* MnFe3N (P4/mmm), shear strain of +4.5% between the [001] and [110] directions: PBEsol density of states N(E) averaged over approximately EF ± 0.2 eV 1.124 states/eV per atom, spin polarization around the Fermi energy -32.53 %, largest atomic spin magnetic moment 2.942 Bohr magnetons, E_strained − E_unstrained 3.578 meV atom⁻¹, τ 2.410 GPa
* CoNiO2 (P2/m), +1.2% (001) biaxial strain: rigid-ion Morse (force field) (remark: doubtful: it relaxed to a cell whose proportions differ from the given one's by over 8%) E_strained − E_unstrained 2.619 meV atom⁻¹, mean biaxial stress (tension positive) 3.620 GPa
* ordered GaP0.5Sb0.5 (P-4m2), +1% (001) biaxial strain: PBEsol lowest q = 0 optical phonon frequency ν_opt (minus sign if imaginary) 73.44 cm^-1
* B1 ScN, shear strain of +1.12% between the [110] and [001] directions: r2SCAN lowest q = 0 optical phonon frequency ν_opt (minus sign if imaginary) 303.6 cm^-1
* beta-PbF2, shear strain of +3% between the [110] and [001] directions: MACE-MPA-0 (machine-learned potential) E_strained − E_unstrained 1.114 meV atom⁻¹, τ 0.657 GPa
* NbOSe, 2D sheet: revPBE density of states N(E) averaged over approximately EF ± 0.2 eV 1.216 states/eV per atom
* Sr2ZrNbO6 (P4/mmm), external pressure of 6 GPa: PBEsol calculated energy gap 0.00 eV
* wurtzite GaAs, under uniaxial strain of +1.2% in the [0001] direction: MS2 atomic volume 23.2 Å3/atom; vs observed: unstrained GaAs (F-43m): volume 22.59 Å³/atom (diffraction)
* SnSi5C6 (Cm), -2% (001) biaxial strain: SevenNet-l3i5 (machine-learned potential) E_strained − E_unstrained 14.03 meV atom⁻¹, mean biaxial stress (tension positive) -10.28 GPa
* ordered Sn0.5Ge0.5 (P6_3mc), -1.2% (11-20) biaxial strain: PET-OMAD-S (machine-learned potential) lowest q = 0 optical phonon frequency ν_opt (minus sign if imaginary) 33.08 cm^-1
* ordered Sn0.5Ge0.5N (Ima2), -2.25% (001) biaxial strain: vdW-DF-C09 mh* (harmonic average over directions) 0.534 m_e, E_strained − E_unstrained 10.72 meV atom⁻¹, mean biaxial stress (tension positive) -5.564 GPa
* CuTe2I (P2_1/c): r2SCAN calculated energy gap 0.90 eV; vs observed: optical gap 1.2 eV (single crystal, 298 K, spectral reflectance)
* SrC2N2S2 (C2/c): r2SCAN calculated energy gap 4.23 eV
* MgPbGe2N4 (Cm), external pressure of 8 GPa: PBE atomic volume 13.3 Å3/atom
* Na2MgC2O6 (R-3): PBEsol unit-cell edge length a 4.949 Å, unit cell dimension c 16.25 Å, ρ 2.749 g/cm³, average nearest-neighbor distance 1.553 Å; vs observed: a = 4.939, c = 16.382 Å (single crystal, synchrotron single-crystal XRD), density 2.73 g/cm³ (eitelite)
* YNiBi (F-43m), lattice parameters set to YPdBi values: PBE largest atomic spin magnetic moment 0.000 Bohr magnetons